8H-ZnS [No. 186], (10-10) in-plane biaxial strain of -0.5% by RPBE+D3 → hole conductivity effective mass (directional harmonic mean) 0.422 m_0; vs experiment: unstrained ZnS (phase not stated): hole mass = 0.58 m_e (300 K, zincblende and wurtzite not distinguished)
vanadium tungsten molybdenum sulfide V2WMoS8 [No. 187] by HSE06 → maximum local spin moment 1.141 μ_B
HfZrO4 [R-3m] by PET-OMat-S (machine-learned potential) → volume per atom 11.0 A^3/atom
Sn4TiS2Se8 [P3m1] by rev-vdW-DF2 → heat of formation -0.52 eV/atom
barium strontium ruthenium oxide BaSrRu2O6 [No. 44] by PET-OMat-S (machine-learned potential) → volume per atom 12.9 A^3/atom
scandium tantalum carbide ScTaC2 [No. 194] by PBE (remark: doubtful: it includes the strain energy of another functional's geometry) → heat of formation -0.66 eV/atom
GdOs2C2 [Fddd] by PBE+U → maximum local spin moment 6.930 μ_B
Pb2CGe [No. 115] by PBEsol → bulk modulus 57 GPa
ordered Ta0.5Nb0.5Al3 [No. 187] by PET-MAD-S 1.6 (machine-learned potential) → heat of formation -0.24 eV/atom
KRbH4N2 [No. 6], [100] axis strained by +1.5%, remaining dimensions unchanged by LDA → average nearest-neighbor distance 1.469 Å, minimum first-shell distance around K 2.776 Å, distance from potassium to the furthest atom in its first coordination sphere 3.046 Å
titanium molybdenum sulfide TiMoS4 [No. 187], (0001) in-plane biaxial strain of -3% by r2SCAN+D3(BJ) (remark: doubtful) → density of states within about 0.2 eV of the Fermi energy 0.109 states/eV per atom
lead mercury sulfide Pb2Hg3S5 [No. 119] by optB86b-vdW → computed VBM–CBM gap 0.58 eV
CoAg intermetallic [No. 194] by PET-OMat-S (machine-learned potential) → elastic stiffness coefficient c44 33.44 GPa, polycrystalline Poisson's ratio ν (Hill average) 0.346, longitudinal wave velocity of the polycrystalline aggregate 4.407 km s⁻¹, speed of sound (shear waves, polycrystal) 2.137 km s⁻¹, Debye temperature derived from elastic moduli 292.9 K
indium gallium aluminum antimonide InGa2AlSb4 [No. 25] by r²SCAN → hole conductivity effective mass (directional harmonic mean) 0.087 m_0
lithium niobium bismuth oxide Li2NbBiO6 [No. 146] by PBEsol → heat of formation -1.92 eV/atom
MnWF6 [R-3] by PET-OMat-S (machine-learned potential) → lowest ω_opt(Γ) (< 0 if imaginary) 63.27 cm-1
SiSn [Pm-3m] by GFN1-xTB (tight binding) → relative energy vs. the R-3m polymorph -79.39 meV atom⁻¹
OsPAs [No. 31] by HSE06@PBE → computed minimum direct band gap 1.714 eV
ordered MoS1.5Se0.5, sheet by PBE (remark: doubtful) → VBM depth below vacuum 5.96 eV
Pb3Cu3Sb2WO14 [No. 150] by PBE → heat of formation -1.12 eV/atom
B2 AlPd by r²SCAN → bulk modulus 173 GPa
ordered NiGe0.5Si0.5 [No. 11] by PBEsol → density of states within about 0.2 eV of the Fermi energy 0.291 states/eV per atom
SiZrO4 [No. 119], (001) in-plane biaxial strain of -2.4% by PBE → volume per atom 11.4 A^3/atom; vs experiment: unstrained SiZrO4 (I41/amd): volume = 10.94 Å³/atom (diffraction)
cobalt phosphide Co2P [No. 225] by PET-OMat-S (machine-learned potential) (remark: without LO-TO splitting) → highest-frequency Γ mode without LO–TO splitting 401 cm-1
W2TeSe3, sheet by PBE → computed VBM–CBM gap 1.49 eV
Sc2O3 [C2/m], -2.4% uniaxial strain along [001] by PBEsol → volume per atom 11.8 A^3/atom; vs experiment: unstrained Sc2O3 (Ia-3): volume = 11.89 Å³/atom (296 K, diffraction)
In4NSb3 [No. 38] by LAK → density of states within about 0.2 eV of the Fermi energy 0.247 states/eV per atom
Ba2ZrTiO6 [Fm-3m], at 6 GPa by PET-OMAD-S+D3(BJ) (machine-learned potential) → volume per atom 12.8 A^3/atom
WRu intermetallic [No. 123] by MACE-MPA-0 (machine-learned potential) → volume per atom 15.0 A^3/atom
gallium aluminum arsenide GaAl2As3 [No. 119], uniaxial strain ε = +1% along [001] by PBEsol → lowest ω_opt(Γ) (< 0 if imaginary) 77.87 cm-1
face-centered cubic Ni, uniaxial strain ε = -1.5% along [110] by PBEsol → density of states within about 0.2 eV of the Fermi energy 1.610 states/eV per atom, average v_F 2.939 10⁵ m/s, spin polarisation of the electronic states near the Fermi level -79.12 %, maximum local spin moment 0.691 μ_B, strain energy 2.425 meV atom⁻¹, uniaxial tensile stress (negative in compression) -4.958 GPa; vs experiment: unstrained Ni (fcc, Fm-3m): ordered moment = 0.6 μB (for Ni, 0 K, neutron diffraction)
Fe6Co5Ni [Pmmm], +1.5% shear strain between [010] and [100] by MEAM (force field) → strain energy 1.263 meV atom⁻¹, shearing stress 2.319 GPa